Simulation summary

BaSrTiSnO$_6$ (space group F-43m) | r2SCAN (remark: doubtful) | hole effective mass (harmonic mean over directions) 1.131 m_0
BaYIn2 (space group P4/mmm), (110) surface, 5.5 Å film | PET-OMat-S (machine-learned potential) | specific surface energy 0.54 J/m^2
(100)-oriented Fe$_2$Ir$_5$Ni$_2$ surface (space group C2/m), 10.5 Å film | PBEsol (remark: not the ground state) | specific surface energy 3.56 J/m^2
Sc4Sb2PS (space group P2/m), neutral Sc vacancy (next to 2 P, 1 S and 3 Sb), 32-atom cell | PBEsol | DOS within ~0.4 eV of E$_F$ 0.401 states/eV per atom
Pt$_2$CuGa (space group P4/mmm) | r²SCAN+SOC | DOS within ~0.4 eV of E$_F$ 0.232 states/eV per atom
CdHg2S2Se (space group C2), neutral Se vacancy, 24-atom cell | DD-r²SCANH | calculated widest DOS gap near the Fermi level E$_F$ 2.352 eV | calculated energy of the lowest unoccupied state relative to the highest occupied state 2.352 eV
(110)-oriented MoRu$_3$Al$_2$ surface (space group P4/mmm), 6.3 Å film | r2SCAN | calculated band-gap energy 0.00 eV
CoIrPt4Al8 (space group C2/m) | r²SCAN+rVV10 (remark: doubtful: it includes the strain energy of another functional's geometry) | enthalpy of formation -0.97 eV per atom
(110)-oriented Sc$_5$Rh$_4$Sn surface (space group P4/mmm), 8.9 Å film | HSE06 | DOS within ~0.2 eV of E$_F$ 0.549 states/eV per atom
NaRuBi$_2$O$_6$ (space group R3), selenium substituting for oxygen (3-fold site), 1 in 18 | r2SCAN | a 5.710 Å | lattice parameter c 15.41 Å | average distance from the dopant site to its nearest neighbor 2.461 Å | atomic volume change ΔΩ/Ω$_0$ 6.962 %
Pd$_4$Au$_5$ (space group I4/mmm) | HISS | DOS within ~0.2 eV of E$_F$ 0.232 states/eV per atom
BaCaC2O6 (space group P21/m), (010) surface, 7.8 Å film | BEEF-vdW (remark: doubtful: it includes the strain energy of another functional's geometry) | specific surface energy 0.75 J/m^2
ordered LaTe$_{0.5}$Se$_{0.25}$S$_{0.25}$ (space group P2/m) | r2SCAN | a 7.611 Å | length of lattice vector b 4.380 Å | lattice parameter c 7.750 Å | volumetric mass density 6.265 g/cm³ | mean nearest-neighbour distance 3.036 Å | β angle of the conventional unit cell 109.0 °
Mn3WO6 (space group R-3) | HSE06 (remark: not the ground state) | a 8.876 Å | lattice parameter c 10.51 Å [lab value: a = 8.893, c = 10.478 Å (diffraction)]
VPd$_2$Ag (space group P4/mmm) | MS-B86bl | DOS within ~0.4 eV of E$_F$ 0.840 states/eV per atom
Au4InSnSb2 (space group I4/mmm), (100) surface, 14.1 Å film | MS-B86bl | calculated band-gap energy 0.00 eV
Ca$_2$Au$_3$InGa$_4$ (space group P-4m2) | r2SCAN | DOS within ~0.4 eV of E$_F$ 0.397 states/eV per atom
SrMg2Rh (space group R3m) | PBEsol | B$_0$ 40 GPa
Mg$_4$Au$_2$Ag$_3$ (space group P-3m1), palladium substituting for silver (14-fold site), 1 in 12 | r2SCAN | a 4.599 Å | lattice parameter c 8.648 Å | average distance from the dopant site to its 14 nearest neighbors 3.028 Å | atomic volume change ΔΩ/Ω$_0$ -0.754 %
(10-10)-oriented BaCa$_3$Pd surface (space group P6$_3$/mmc), 21.1 Å film | vdW-DF2 (remark: doubtful: it includes the strain energy of another functional's geometry) | specific surface energy 0.35 J/m^2
YAl$_3$C$_3$ (space group P6$_3$/mmc), indium substituting for aluminum (3-fold site), 1 in 18 | LDA | calculated energy of the lowest unoccupied state relative to the highest occupied state 0.000 eV
(101)-oriented Ta$_4$NiP surface (space group P4/mcc), 5.7 Å film | MACE-MPA-0 (machine-learned potential) | specific surface energy 2.30 J/m^2
(11-20)-oriented Ti$_2$PdN surface (space group P6$_3$/mmc), 5.9 Å film | PBEsol | specific surface energy 2.32 J/m^2
platinum ditelluride (space group P-3m1) | r²SCAN+SOC | DOS within ~0.4 eV of E$_F$ 0.390 states/eV per atom